With WC, we obtain for SnPb₄S₅ [I4/m] (remark: doubtful: the gap is so narrow that the bands may be crossed or inverted) a theoretical band gap of 0.04 eV. In the lab, Pb0.8Sn0.2S (alloy, Pnma) shows a band gap of 1.22 eV (295 K, diffuse reflectance).

With N12, we obtain for Sr₂ZnPBi(010) [P2₁/m] (6.7 Å thin film) a theoretical band gap of 0.71 eV.

Calculations on Au(Ru) in Sn₂Ru [I4/mcm] (1 of 8 replaced) with LDA (remark: doubtful: it includes the strain energy of another functional's geometry) yield a substitution energy of -0.13 eV.

With SevenNet-l3i5+D3(BJ) (machine-learned potential), we obtain for a neutral Sc-on-Y antisite (site 1 of 2) in Y2Sc2In3N7 [R3m] (42-atom cell, from the pure elements) a formation energy of -0.37 eV.